DFT results

Compound  Space group  Case  Functional  Average volume per atom [Å^3/atom]  measured
GeB2Se5  C2221  -  r2SCAN+rVV10  28.8  -
orthorhombic Li$_{4}$Ba$_{2}$Fe$_{2}$Al$_{2}$As$_{5}$P  Pmm2, orthorhombic  -  r²SCAN  20.2  -
monoclinic Zr$_{6}$AlGe  C2/m, monoclinic  -  r²SCAN  21.2  -
orthorhombic TiPtCu$_{2}$  Pmmn, orthorhombic  -  r²SCAN  13.5  -
monoclinic GeIrF$_{8}$  P2/c, monoclinic  -  r2SCAN+rVV10  11.9  -
monoclinic Fe$_{14}$O$_{19}$(OH)$_{4}$  C2, monoclinic  -  r2SCAN+U+rVV10  10.1  -
tetragonal HoMnPS  P4/nmm, tetragonal  -  r2SCAN+rVV10  19.9  -
tetragonal FeZrO$_{4}$  I4$_{1}$/a, tetragonal  -  r2SCAN+U  10.8  -
tetragonal ZrRh$_{4}$Ir  P4/mmm, tetragonal  -  r²SCAN  14.8  -
orthorhombic Mn$_{2}$PtAl  Pnma, orthorhombic  -  r²SCAN  14.3  -
tetragonal ZrTaC$_{2}$  P4/mmm, tetragonal  no spin  r²SCAN  12.0  -
beta-Sn  I4$_{1}$/amd, tetragonal  no spin  r2SCAN+rVV10  27.1  Sn (I41/amd): volume 27.05 Å³/atom (diffraction)
triclinic Bi$_{2}$Sb$_{3}$P$_{3}$  P$\bar{1}$, triclinic  -  r2SCAN+rVV10  28.5  -
FeIr  Pm-3m  -  r²SCAN  13.4  -
rhombohedral ZnNi$_{3}$O$_{4}$  R3m, rhombohedral  -  r2SCAN+U  9.8  -
BaZrWN4  Pna21  -  r²SCAN  18.3  -
monoclinic NbFeNiAs  P2$_{1}$/m, monoclinic  -  r2SCAN+rVV10  13.5  -
tetragonal CuZnMnGaO$_{4}$  I$\bar{4}$, tetragonal  -  r2SCAN+U  12.2  -
cubic FeGe  -  -  GGA-PBEsol  12.1  volume 12.89 Å³/atom (diffraction)
tetragonal SeBr$_{2}$  P4$_{2}$/mnm, tetragonal  -  r²SCAN  38.1  -
NiNbF8  P21  -  r2SCAN+U+rVV10  12.7  -
orthorhombic Y$_{3}$B$_{2}$  Pmmm, orthorhombic  -  r²SCAN  20.7  -
monoclinic Ga$_{7}$B$_{3}$  C2/m, monoclinic  -  r²SCAN  16.4  -
orthorhombic CaHfS$_{3}$  Pnma, orthorhombic  -  r2SCANh  21.8  -